Within BEEF-vdW, MgPbSe2 (P4/mmm) is found to have a bulk modulus of 48 GPa.

Within SevenNet-l3i5 (machine-learned potential), ScYSe3 (P21/m) is found to have a bulk modulus of 35 GPa.

MgScAlTe4 (I-4) was studied in DFT (PBEsol), where its bulk modulus equals 24 GPa.

C6Br6 (P21/c) was studied in PET-MAD-S 1.6+D3(BJ) (machine-learned potential), where its bulk modulus equals 13 GPa. As measured, it has a bulk modulus of 9.1 GPa (experimental value quoted from Vaidya and Kennedy 1971).

InAl₃S₄F₄ (P3m1, no. 156) was studied in SevenNet-0+D3(BJ) (machine-learned potential), where its bulk modulus equals 27 GPa.

Within hybrid DFT (HSE06), MgNa₂H₄ (I4/mmm, no. 139) is found to have a bulk modulus of 32 GPa.

Within PET-OMat-S (machine-learned potential), Al₂CoIr₂FeMn₂ (P4̄m2, no. 115) is found to have a bulk modulus of 197 GPa.

Ni₂Cu₂LuLa (P3̄m1, no. 164) was studied in PET-OMat-S (machine-learned potential), where its bulk modulus equals 82 GPa.